Within phonons alone in PBEsol, with the spins held in order, at 300 K, orthorhombic Gd<sub>2</sub>Fe<sub>3</sub>Ni<sub>7</sub> in Cmmm is found to have an intrinsic (phonon-limited) resistivity ρ at 300 K of 18.26 uOhm cm and a phonon-limited electron MFP at 300 K of 13.3 nm.
hexagonal LiBeSb in P6<sub>3</sub>mc was studied in MPB, on r2SCAN with the gap of HSE06, where its minimum pitch between two waveguides at 1550 nm equals 1007 nm.
orthorhombic LaAlO<sub>3</sub> in Imma (temperature: 300, grain: 20) was studied in Boltzmann equation in the hybrid HSE06, where its mean phonon thermal conductivity at 300 K from Boltzmann transport with the HSE06 hybrid functional equals 9.79 W/m·K, its smallest eigenvalue of κ<sub>lat</sub> (HSE06, phonon BTE, T = 300 K) equals 8.53 W/m·K, its ratio of maximum to minimum directional lattice thermal conductivity at 300 K from the Boltzmann transport equation with HSE06 equals 1.22, its mean frequency-normalised phonon linewidth at 300 K from HSE06 Boltzmann transport equals 2.17 %, its wave-like tunneling fraction of κ<sub>L</sub> at 300 K from the Boltzmann transport equation with HSE06 equals 7.54 % and its isotropically averaged κ<sub>ph</sub> for 20 nm grains at 300 K at the HSE06 level equals 6.3 W/m·K. Measurements on LaAlO3 (R-3c) find a thermal conductivity of 9 W/(m K) (295 K).
Within r2SCANh, BaAl9Bi2Sb7Te in R3m is found to have a calculated smallest direct gap of 1.41 eV, a crystallographic density D<sub>x</sub> of 4.76 g/cm³ and a signed distance to the hull of all other phases (positive above) of 58 meV/atom.
Within HSE06, tetragonal ZnIn<sub>2</sub>S<sub>4</sub> in I-4 is found to have a net magnetization of 0.00 μB per atom.
The (001) surface of Na2ZnSn4Ge in I-42d was studied in r2SCAN, where its γ<sub>surf</sub> equals 0.62 J/m^2.
Within r2SCAN, of the electrons alone, at long wavelengths, triclinic MnSi<sub>3</sub>P<sub>5</sub> in P1 is found to have a double refraction of 0.259 and a refractive index (RI) of 4.119.
orthorhombic CdGa<sub>2</sub>SiN<sub>4</sub> in Pmn2<sub>1</sub> was studied in r2SCAN+rVV10, where its net magnetization equals 0.00 μB per atom.
Sn4Sb in R-3m (start: r²SCAN) was studied in G₀W₀@r2SCAN, where its G0W0 electron lifetime at 2 eV equals 10.5 fs, its electron IMFP at 2 eV (G0W0) equals 16.0 nm, its τ<sub>h</sub> at 2 eV (G₀W₀) equals 7.2 fs, its hole λ<sub>inel</sub> (2 eV, G₀W₀) equals 7.3 nm and its electron IMFP at 5 eV (G0W0) equals 3.6 nm.
Within the bands' velocities (r2SCAN, with PBEsol's spin-orbit correction), CsAu2Zn in R-3m (spin-orbit: if heavy) is found to have a ħω_p (r2SCAN, incl. any SOC correction) of 4.56 eV.
trigonal Mo<sub>2</sub>SiS<sub>6</sub> in P-3m1 (temperature: 300, mass of: Mo, mass: 183.8) was studied in Boltzmann equation in r2SCAN+rVV10, with Mo's mass set to 183.8, where its directionally averaged κ<sub>L</sub> at 300 K from the r2SCAN phonon BTE with one element's mass altered equals 50.39 W/m·K, its maximum directional κ<sub>L</sub> at 300 K from the r2SCAN phonon Boltzmann transport equation with one element's mass modified equals 74.95 W/m·K, its smallest principal component of the lattice thermal conductivity tensor at 300 K from the Boltzmann transport equation with r²SCAN and a modified mass for one element equals 1.28 W/m·K, its r2SCAN-BTE phonon thermal conductivity anisotropy factor (highest/lowest direction) at 300 K after changing the atomic mass of one element equals 58.76, its isotopically pure average lattice thermal conductivity at 300 K (r2SCAN, BTE, one element's mass changed) equals 83.91 W/m·K and its average frequency-normalised phonon broadening at 300 K from Boltzmann transport in r2SCAN with a modified mass for one element equals 0.37 %.
the hexagonal ScMoC<sub>2</sub>(10-14) surface in P6<sub>3</sub>/mmc was studied in r2SCAN, where its γ<sub>surf</sub> equals 2.24 J/m^2.
Within r2SCAN+U, orthorhombic Ba<sub>10</sub>Mg<sub>2</sub>Al<sub>2</sub>OsTa<sub>2</sub>W<sub>3</sub>O<sub>30</sub> in Immm is found to have a G-modulus of 92 GPa and a Young's modulus of 231 GPa.
Within Boltzmann equation in PET-MAD, on a structure that the potential relaxed and DFT didn't, Be4TeO7 in F-43m (temperature: 300) is found to have a direction-averaged lattice thermal conductivity at 300 K from the phonon BTE with a machine-learning interatomic potential of 66.88 W/m·K, a lattice thermal conductivity along the most conductive direction at 300 K from the Boltzmann transport equation with a machine-learned potential of 66.88 W/m·K, a MLIP-BTE phonon thermal conductivity at 300 K, minimised over all directions of 66.88 W/m·K, a ratio of maximum to minimum directional lattice thermal conductivity at 300 K from the Boltzmann transport equation with a machine learning interatomic potential of 1.00, a mean phonon thermal conductivity κ<sub>ph</sub> at 300 K for isotopically pure material (Boltzmann transport, machine-learned force field) of 70.78 W/m·K and a mean ratio of phonon linewidth to phonon frequency at 300 K from the Boltzmann equation with MLIP force constants of 0.30 %.
Within r2SCAN, Ca<sub>3</sub>Sc<sub>2</sub>Ge<sub>3</sub>O<sub>12</sub> garnet is found to have a V/N of 12.2 A^3/atom. Experiment gives Ca3Sc2Ge3O12 (Ia-3d) a volume of 12.24 Å³/atom (diffraction).
cubic Ba<sub>7</sub>Bi<sub>8</sub>O<sub>24</sub> in Pm-3m was studied in r2SCAN, where its V/N equals 16.6 A^3/atom.
Within r2SCAN+U, with HSE06's ε∞, triclinic LaGdCuTiO<sub>6</sub> in P-1 is found to have a frequency of the highest optical mode at the Γ point (LO–TO splitting included) of 699 1/cm and a maximum refractive index n over all polarization directions of 2.24.
Within Boltzmann equation in PET-MAD, on a structure that the potential relaxed and DFT didn't, Cs5AlO4 in P21/c (temperature: 300) is found to have a coherence fraction κ<sub>C</sub>/κ<sub>L</sub> at 300 K (MLIP, BTE) of 51.85 %, a relative contribution of four-phonon processes to the scattering of heat-carrying modes at 300 K, from the Boltzmann transport equation with a machine-learned potential of 15.2 %, a Λ<sub>50</sub> at 300 K (phonon BTE, MLIP) of 1.8 nm, an a-axis lattice thermal conductivity at 300 K (BTE, machine-learned potential) of 0.39 W/m·K, a lattice thermal conductivity κ<sub>b</sub> at 300 K from BTE calculations with an ML potential of 0.44 W/m·K and a κ<sub>L</sub>,c(300 K) from MLIP + phonon BTE of 0.44 W/m·K.
Within r2SCAN, the trigonal Zr<sub>3</sub>TiN<sub>4</sub>(10-12) surface in P-3m1 is found to have a γ<sub>surf</sub> of 2.02 J/m^2.
Within r2SCANh, of the electrons alone, at long wavelengths, Zn2I3Br3 in C2 is found to have a double refraction of 0.587 and a refractive index (RI) of 1.957.
Ag7AsSe2S4 in P213 was studied in r2SCAN, where its net magnetization equals 0.00 μB per atom.
Within r2SCAN with the gap of HSE06, with independent particles, monoclinic HfTiTaNb<sub>3</sub>O<sub>8</sub>N<sub>4</sub> in P2<sub>1</sub> is found to have a film extinction coefficient at 532 nm of 0.00 and a film refractive index at 532 nm of 2.85.
Within HSEsol, orthorhombic Zn<sub>4</sub>SnS<sub>6</sub> in C222 is found to have a V/N of 20.9 A^3/atom.
rhombohedral Li<sub>17</sub>Mg<sub>5</sub>Pd<sub>7</sub>Ge<sub>7</sub>Te<sub>4</sub> in R3m was studied in r2SCAN+rVV10, from the Fermi surface, where its mean plasma energy ħω_p equals 3.51 eV.